DFT results

| compound | symmetry | system | expt. | method | remark | result |
|---|---|---|---|---|---|---|
| Nb₂SiC | P6₃/mmc, hexagonal | keeping the Nb₂AlC lattice | - | rSCAN | - | density of states within about 0.2 eV of the Fermi level 0.542 states/eV per atom |
| Mn₂TiS₄ | Cm, monoclinic | (001) in-plane biaxial strain of +1.6% | - | SOGGA | - | density of states within about 0.2 eV of the Fermi level 0.628 states/eV per atom; spin polarisation near the Fermi level -1.13 %; largest spin moment on one atom 4.041 μB |
| ordered In₀.₂₅Sc₀.₂₅Al₀.₅N | P3m1, trigonal | - | - | LDA | - | mean electron mass 0.29 electron masses |
| BaLa2SnO6 | R-3 | - | - | HSE06 | - | volume 16.9 Å³ per atom |
| Ge₂Sn₇C₃ | Cm, monoclinic | - | - | PET-MAD-S 1.6 (machine-learned potential) | - | shear modulus (Hill average) 14.67 GPa; Young's modulus (Hill average) 40.09 GPa; Poisson's ratio (Hill average) 0.366; longitudinal speed of sound in a polycrystal 3.313 km/s; transverse speed of sound in a polycrystal 1.521 km/s; elastic Debye temperature 181.9 K |
| LiAs₃O₈ | C2/m, monoclinic | +3% biaxial (001) strain at constant perpendicular cell length | - | PBEsol | - | calculated band gap 1.13 eV |
| inverse spinel Mg2TiO4 | Imma | +3% biaxial strain in the (001) plane, other dimensions held | - | PBEsol | - | mean distance to the nearest neighbour 1.996 Å; shortest distance from Ti to its first shell of neighbours 1.932 Å; longest distance from Ti to its first shell of neighbours 2.036 Å |
| NbF₅ | P4/n, tetragonal | at a pressure of 1.5 GPa | - | vdW-DF | - | mean electron mass 3.30 electron masses |
| β1-Cu3Al | Fm-3m | - | - | r2SCAN | - | volume 12.1 Å³ per atom |
| SrAl2ZrO6 | R32 | - | - | r2SCAN | - | energy of formation -3.29 eV per atom |
| RbAg₂AuS₂ | C2/c, monoclinic | - | - | r2SCAN-L | - | mean electron mass 0.44 electron masses |
| MgCl₂ | Fm3̄m, cubic | - | - | PET-OMAD-S (machine-learned potential) | doubtful: the cell is unstable against strain in DFT | elastic constant C11 141.2 GPa; elastic constant C12 18.84 GPa; elastic constant C44 -14.91 GPa |
| ScAsSb | P4/nmm, tetragonal | - | - | SevenNet-0 (machine-learned potential) | - | energy of formation -0.60 eV per atom |
| Ag₃Mn₃VTe₈ | R3̄m, rhombohedral | - | - | PBEsol | - | elastic constant C13 47.81 GPa; elastic constant C33 75.33 GPa; elastic constant C44 23.81 GPa; largest spin moment on one atom 3.730 μB; Poisson's ratio (Hill average) 0.341; longitudinal speed of sound in a polycrystal 3.288 km/s |
| TaCuAl | Imma, orthorhombic | - | - | PBEsol | - | calculated band gap 0.00 eV |
| Cu₂FeAlO₄ | P3̄m1, trigonal | (101̄0) in-plane biaxial strain of +1% | - | PET-OMat-S (machine-learned potential) | - | energy relative to the unstrained cell 2.520 meV/atom; mean in-plane stress, positive in tension 3.768 GPa |
| Sn3SiS4Se4 | P2/m | +1.5% biaxial strain in the (100) plane | - | HLE17 | - | hole mass (harmonic mean over directions) 1.658 m_e |
| Sc₂In₂P₃F₃ | C2, monoclinic | ε_[010] = -1.5%, uniaxial | - | HSE06 | - | lattice constant a 11.74 Å; lattice constant b 5.831 Å; lattice constant c 6.937 Å; density 3.807 g/cm³; mean distance to the nearest neighbour 2.259 Å; shortest distance from P to its first shell of neighbours 2.438 Å |
| BaNiPb₃ | I4mm, tetragonal | - | - | HSE06 | - | elastic constant C33 81.72 GPa; elastic constant C44 21.75 GPa; Poisson's ratio (Hill average) 0.288; longitudinal speed of sound in a polycrystal 2.938 km/s; transverse speed of sound in a polycrystal 1.603 km/s; elastic Debye temperature 175.4 K |
| VTaGe | I4/mmm, tetragonal | keeping the HfTaGe lattice | - | r2SCAN | - | mean distance to the nearest neighbour 2.743 Å; mean distance from the V site to its 5 nearest neighbours 2.760 Å |
| Zr8Cr | I4/mmm | - | - | mBEEF | - | density of states within about 0.2 eV of the Fermi level 1.481 states/eV per atom |
| Nb₂Sn₃S₃Se₇ | P3m1, trigonal | - | - | rev-vdW-DF2 | - | volume 23.5 Å³ per atom |
| BaPbIrGe₂ | I4mm, tetragonal | - | - | HSE06 | - | volume 23.6 Å³ per atom |
| NbWRuNi₅ | Pmm2, orthorhombic | - | - | PBEsol | - | density of states within about 0.2 eV of the Fermi level 1.239 states/eV per atom |
| Mn₂MoN | R3m, rhombohedral | (112̄0) in-plane biaxial strain of +1% | - | CHGNet 0.3.0 (machine-learned potential) | - | volume 11.2 Å³ per atom |
| GeSi4C2 | R3m | - | - | HSE06 | - | density of states within about 0.4 eV of the Fermi level 0.130 states/eV per atom |
| CrAsSe | Pca2₁, orthorhombic | udud magnetic order | - | PBEsol | - | mean distance to the nearest neighbour 2.473 Å |
| cubic quadruple perovskite LaMn₇O₁₂ | - | - | LaMn7O12 (C2/m): net moment 0.2 μB/atom (a remanent moment, at a low temperature, by magnetisation measurements, on a polycrystal) | MS-PBEl | - | net moment 1.40 μB per atom |
| TiTa₃Co₇Cu | P3m1, trigonal | - | - | r2SCAN | doubtful: it includes the strain energy of another functional's geometry | energy of formation -0.08 eV per atom |
| CsTiSe₂ | C2/c, monoclinic | - | - | PBEsol | doubtful: the gap is so narrow that the bands may be inverted | hole mass (harmonic mean over directions) 2.923 m_e |
| SrAl₂SnO₆ | P3̄m1, trigonal | - | - | rev-vdW-DF2 | - | bulk modulus 144 GPa |
| FePdS₂ | P6̄m2, hexagonal | ε_[0001] = -3%, uniaxial | - | PBEsol | - | volume 14.5 Å³ per atom |